DFT results

crystal & symmetry & case & experiment & method & remark & result \\
\hline
CrVO4-type indium orthophosphate & #63 & - & - & DFT (r2SCAN) & - & total (electronic + ionic) dielectric constant 7.6 \\
w-boron nitride & #186 & strained +2.25% in shear between [1-100] and [11-20] & unstrained BN (hexagonal, P63/mmc): highest zone-centre phonon = 1370 cm⁻¹ (Lorentz oscillator parameters from literature infrared data) & HISS & without LO-TO splitting & highest-frequency Γ mode without LO–TO splitting 1189 cm-1 \\
Be$_2$SSe & #115 & at p = 8 GPa & - & DFT-LDA & - & average volume per atom 14.0 Å³/atom \\
CdSe & R3m & - & - & DFT (r2SCAN) & without LO-TO splitting & highest-frequency Γ mode without LO–TO splitting 198 cm-1 \\
Ba$_2$TiPtO$_6$ & #225 & - & - & DFT (PBEsol) & - & softest optical mode frequency at q = 0 (negative if unstable) 127.2 cm-1; Δn (n$_e$ − n$_o$) 0.000 \\
Mg$_2$TiGa & #123 & - & - & DFT (PBEsol) & - & mean ρ$_0$ × λ over crystal directions 15.71 10⁻¹⁶ Ω m²; bulk resistivity × MFP, basal plane 14.67 10⁻¹⁶ Ω m²; ρ$_{0λ}$ along c 18.28 10⁻¹⁶ Ω m²; polycrystalline Poisson's ratio ν (Hill average) 0.226; longitudinal wave speed c$_L$ in a polycrystal 5.975 km s⁻¹; transverse wave speed c$_T$ in a polycrystalline solid 3.555 km s⁻¹ \\
Pt$_4$Hg & #166 & - & - & OFR2 & - & enthalpy of formation 0.07 eV atom⁻¹ \\
Cu$_2$ZnHfS$_4$ & #121 & - & - & r2SCAN50 & - & average volume per atom 20.3 Å³/atom \\
C$_2$ZnN$_2$S$_2$ & #14 & - & - & PBEsol+D3(BJ)+U & - & electron effective mass 0.99 m₀ \\
TiW$_4$ & #87 & - & - & DFT (r2SCAN) & - & softest optical mode frequency at q = 0 (negative if unstable) 152.9 cm-1 \\
LuNiSiN & #129 & - & - & SevenNet-l3i5 (machine-learned potential) & - & bulk elastic modulus 157 GPa \\
La$_2$PtPdP$_2$ & #187 & - & - & DFT (PBEsol) & without LO-TO splitting & highest-frequency Γ mode without LO–TO splitting 290 cm-1 \\
CdSnBi$_2$ & #122 & - & - & PET-OMAD-S (machine-learned potential) & - & Hill shear modulus 11.13 GPa; Young's modulus (Voigt–Reuss–Hill average) 30.24 GPa; single-crystal elastic constant C11 44.32 GPa; single-crystal elastic constant C12 31.80 GPa; single-crystal elastic constant C13 30.99 GPa; single-crystal elastic constant C33 45.24 GPa \\
La$_3$In$_2$ & #71 & -2.4% (010) biaxial strain & - & hybrid DFT (HSE06) & - & theoretical band gap E$_g$ 0.00 eV \\
Rh$_3$Cu$_6$InSn$_2$ & #12 & strained +1.5% in shear between [010] and [100] & - & optB88-vdW & - & density of states N(E) averaged over approximately E$_F$ ± 0.4 eV 0.375 states/eV per atom \\
ScKSe$_2$ & #160 & - & - & hybrid DFT (HSE06) & - & mass density 3.498 g/cm³; average nearest-neighbor distance 2.825 angstrom; cell length a 4.002 angstrom; c 24.84 angstrom; average K-site bond length (4 nearest neighbors) 3.177 angstrom \\
InGaSe$_2$ & #9 & - & - & SevenNet-l3i5 (machine-learned potential) & - & bulk elastic modulus 19 GPa \\
BaSr3Mg2As4 & Cm & +0.75% uniaxial strain along [001] & - & hybrid DFT (HSE06) & - & theoretical band gap E$_g$ 1.67 eV \\
Al$_3$PAs$_2$ & #25 & - & - & PET-OMat-S+D3(BJ) (machine-learned potential) & - & softest optical mode frequency at q = 0 (negative if unstable) 67.50 cm-1; lattice thermal conductivity (κ$_{xx}$ + κ$_{yy}$ + κ$_{zz}$)/3 at 300 K 38.65 W/(m K); directionally averaged lattice thermal conductivity at 300 K without isotope scattering 38.65 W/(m K) \\
LiGaS$_2$ (lithium gallium disulfide) & #122 & with the lattice vectors of LiInS$_2$ & - & G0W0+BSE & - & index of refraction at 589 nm (excitons included) 2.282 \\
cubic Mn3Ga & Fm-3m & - & - & optB86b-vdW & - & average volume per atom 11.8 Å³/atom \\
WRuCoPt & Pmmm & on the lattice of WRuCoNi & - & DFT (r2SCAN) & - & total magnetic moment per atom 0.24 μ_B/atom \\
CdHg$_4$S$_5$ & #44 & - & - & DFT (PBEsol) & - & theoretical band gap E$_g$ 0.00 eV \\
Au$_2$SnS$_3$ & #9 & - & - & evGW@r2SCAN & - & theoretical band gap E$_g$ 1.21 eV \\